First-principles data

We ran rev-vdW-DF2 on trigonal InAl2N2Sb (space group P3m1) and found that its E_form is -0.24 eV atom⁻¹.
When IrAgS4 (space group P2/m) is calculated with PBEsol, the lowest zone-center optical phonon frequency (negative if imaginary) is 76.70 cm-1.
When triclinic Al4NP2Sb (space group P1) is calculated with HSE06 (remark: doubtful: it includes the strain energy of another functional's geometry), the E_form is -0.48 eV atom⁻¹.
When triclinic C40H24S2 (space group P-1) (at 2 gigapascals) is calculated with r2SCAN+D3(BJ), the computed smallest direct gap is 0.712 eV. Experiment gives C40H24S2 (P-1) an optical gap of 1.81 eV (film, UV-vis absorption onset).